Simulation summary

Zn4Ag4Bi3Sb (I4mm) | DFT (PBEsol) | atomic volume: 20 Å³ per atom
Ruddlesden-Popper Ti₂Ca₃O₇ | rigid-ion Morse (force field) | atomic volume: 12 Å³ per atom
CuSbTe (Pmn2₁) | DFT (r2SCAN) | atomic volume: 24 Å³ per atom
Pt₁₃Pd₂ (P1̄) | DFT (PBEsol) | atomic volume: 15 Å³ per atom
HfZr3Ni2Ge2Si2 (Cm) | DFT (PBEsol) | atomic volume: 16 Å³ per atom
TaSnO₃ (C2), +1.6% biaxial strain in the (100) plane | DFT (r2SCAN) | atomic volume: 17 Å³ per atom [experiment: unstrained TaSnO3 (Pm-3m): volume = 11.68 Å³/atom (diffraction)]
NbCoMnSi₂ (I4̄m2) | DFT (PBEsol) (remark: not the ground state) | atomic volume: 13 Å³ per atom
rubidium ferrate(VI) (Cmcm), spins ferromagnetic | AM05 | atomic volume: 20 Å³ per atom
ScAlNa₂Te₄ (P2/m) | DFT (r2SCAN) | atomic volume: 28 Å³ per atom
Ni₅Lu (P6/mmm) | BEEF-vdW | atomic volume: 14 Å³ per atom [experiment: volume = 13.39 Å³/atom (diffraction)]
Ta₂PbBaO₆ (P4/mmm) | DFT (PBEsol) | atomic volume: 13 Å³ per atom
Ni₇FeB₄ (Cmm2) | PET-OMat-S (machine-learned potential) | atomic volume: 9 Å³ per atom
Pt₇Au₂ (P3̄1m) | AM05 | atomic volume: 15 Å³ per atom
NbScPbBaO₆ (R3) | DFT (r2SCAN) | atomic volume: 14 Å³ per atom
Ta4Mo3 (I4/mmm) | r2SCAN-L | atomic volume: 17 Å³ per atom
Pt₃VSe₆Te₂ (P3m1), +1% uniaxial strain along [11-20] | rev-vdW-DF2 | atomic volume: 22 Å³ per atom